formula  symmetry  case  theory  remark  result  expt.
ordered Ga$_{0.25}$Al$_{0.75}$Sb  P$\bar{4}$3m, cubic  -  PBEsol  doubtful  ⟨ε$_∞$⟩ 13.72; long-wavelength index of refraction (isotropic average) 3.704  -
RbTl$_3$I$_4$  Cmmm, orthorhombic  -  SevenNet-0 (machine-learned potential)  -  compression modulus 12 GPa  -
TaW3S7Te  P3m1  +1.5% uniaxial strain along [11-20]  rev-vdW-DF2  -  cell volume per atom 19.3 Å3/atom  -
CuMn$_2$InS$_4$  I$\bar{4}$2m, tetragonal  -  LDA  -  theoretical smallest valence-to-conduction band gap at the same k-point 1.000 eV  -
Y3Pd3CdIn2  Amm2  -  PET-OMat-S (machine-learned potential)  -  VRH shear modulus G 28.92 GPa; modulus of elasticity (Hill average) 77.51 GPa; Poisson's ratio (Voigt–Reuss–Hill average) 0.340; polycrystalline longitudinal elastic wave velocity v$_l$ 3.921 km/s; transverse elastic wave velocity in the polycrystal 1.931 km/s; Debye temperature Θ$_D$ from the average sound velocity 230.1 K  -
U2Cu2In  P4/mbm  -  rev-vdW-DF2+SOC  not the ground state  N(E) within ~0.2 eV of E$_F$ 2.067 states/eV per atom; maximum spin magnetic moment on a single atom 2.297 Bohr magnetons; magnitude of the largest atomic orbital magnetic moment 1.375 Bohr magnetons  -
Mn4CdGaC2  P-6m2  -  PBEsol  -  E$_f$ -0.13 eV per atom  -
TaZnAl$_2$  P4/mmm, tetragonal  -  vdW-DF3-opt2  -  cell volume per atom 15.3 Å3/atom  -
TiMo$_4$Al  C2/m, monoclinic  -  PET-OMat-S (machine-learned potential)  -  VRH shear modulus G 72.07 GPa; modulus of elasticity (Hill average) 191.3 GPa; Poisson's ratio (Voigt–Reuss–Hill average) 0.328; polycrystalline longitudinal elastic wave velocity v$_l$ 5.902 km/s; transverse elastic wave velocity in the polycrystal 2.988 km/s; Debye temperature Θ$_D$ from the average sound velocity 398.1 K  -
InGaS$_3$  P6$_1$, hexagonal  +2% (0001) biaxial strain  HSE06  -  theoretical smallest valence-to-conduction band gap at the same k-point 3.257 eV; total energy per atom referenced to zero strain 2.703 meV per atom; ⟨σ$_∥$⟩ (tension positive) 0.955 GPa  unstrained InGaS3 (P61): band gap = 2.73 eV (imaging spectroscopic ellipsometry)
LuTa$_3$O$_9$  Pnma, orthorhombic  -  PBEsol  -  E$_f$ -3.07 eV per atom  -
ZnAsP  P3m1  -  HSE06  -  cell volume per atom 17.5 Å3/atom  -